When VMnO₄ [P-1] is calculated with r2SCAN+U, the net spin moment is 0.0 μB/atom.
When lead bromide fluoride [P4/nmm] is calculated with r2SCAN meta-GGA, the formation energy is -1.9 eV atom⁻¹.
We ran r2SCAN meta-GGA on Sr2Mn2As2O [P21/m] and found that its D_calc is 4.65 g cm⁻³, its energy relative to competing phases is 58 meV atom⁻¹ and its cohesive energy per atom is 4.12 eV atom⁻¹.
When Ga₂Os₃Fe₃ [P-4m2] is calculated with r2SCAN meta-GGA, the net spin moment is 1.2 μB/atom.
We ran r2SCAN meta-GGA on Ni₂MnVSb₂ [R3m] and found that its D_calc is 7.63 g cm⁻³, its energy relative to competing phases is 0 meV atom⁻¹, its cohesive energy per atom is 4.04 eV atom⁻¹ and its total DOS at the Fermi energy is 0.63 per eV per atom.
When In₂Os₈P [P4/mmm] is calculated with r2SCAN meta-GGA, the V/N is 15 Å³ per atom.
We ran GGA-PBE on zircon-type CrLuO₄ and found that its V/N is 13 Å³ per atom. In the lab, it shows a volume of 12.71 Å³/atom (diffraction).
When PdNi₂O₃ [P-3m1] is calculated with r2SCAN+U, the net spin moment is 0.0 μB/atom.
We ran r2SCAN+D4 on mercury(II) selenide [Pnma] and found that its net spin moment is 0.0 μB/atom.
When Cr₃MnS₅Br [Cm] is calculated with r2SCAN meta-GGA, the formation energy is -1.0 eV atom⁻¹.
When Ga₂Ru₆Ca₃Ge₄ [I4/mmm] is calculated with r2SCAN meta-GGA, the formation energy is -0.5 eV atom⁻¹.
When CaNH [P4/nmm] is calculated with GGA-PBE, the D_calc is 2.13 g cm⁻³ and the cohesive energy per atom is 3.81 eV atom⁻¹.
When CuMn₂RbAs₂ [P4/nmm] is calculated with r2SCAN meta-GGA, the formation energy is -0.4 eV atom⁻¹.
We ran HSE06 hybrid DFT on Mg₂CaP₂ [P-3m1] and found that its net spin moment is 0.0 μB/atom.
When Hg₃Te₂I₂ [R32] is calculated with rev-vdW-DF2, the net spin moment is 0.0 μB/atom.
When Fe₃Cl₈ [P1] is calculated with r2SCAN meta-GGA, the largest site-resolved magnetic moment is 3.71 Bohr magnetons, the net magnetization is 0.26 T and the energy gain of the FM state over the most stable alternative spin configuration is -72 meV per magnetic atom.